[HSE06+D3] Al4Te3SeAt4 (No. 1): atomic volume = 38.6 Å^3/atom
[rVV10] ScRh3 (No. 221): atomic volume = 15.5 Å^3/atom [experimental value: volume = 14.93 Å³/atom (diffraction)]